Calculations on Li₃TaS₄ (P4̄3m) with WC yield a calculated E_gap of 3.19 eV. Calculations on Ba₂GeSe₄ (Ama2) with HSE06 yield a calculated E_gap of 2.84 eV. Calculations on BiCuSeO (P4/nmm) (ε_biax = +0.75% in the (001) plane) with LDA (remark: doubtful: the gap is so narrow that the bands may be crossed or inverted) yield a calculated E_gap of 0.14 eV. Experiment gives unstrained BiCuSeO (ZrSiCuAs type, P4/nmm) a band gap of 0.8 eV (approximate). With HSE06, we obtain for Li₂ZnSiSe₄ (I4̄) (at the lattice parameters of Li₂CdSiSe₄) a calculated E_gap of 3.49 eV. With HSE06, we obtain for Fe₅Sn (Cmmm) (at the lattice parameters of Fe₅Ge) a calculated E_gap of 0.00 eV. With HSE06, we obtain for ordered Hg₀.₅Zn₀.₅Te (I4̄2d) (pressurized to 1.5 GPa) a calculated E_gap of 1.08 eV. With GW (G0W0 from HSE06), we obtain for CdPbF6 (R-3) (on the lattice of MgPbF6) a calculated E_gap of 6.06 eV. Calculations on K2ZnSe2 (Immm) with RS-DDH yield a calculated E_gap of 1.88 eV. Measurements on K2ZnSe2 (Ibam) find a band gap of 3.4 eV (powder, diffuse reflectance).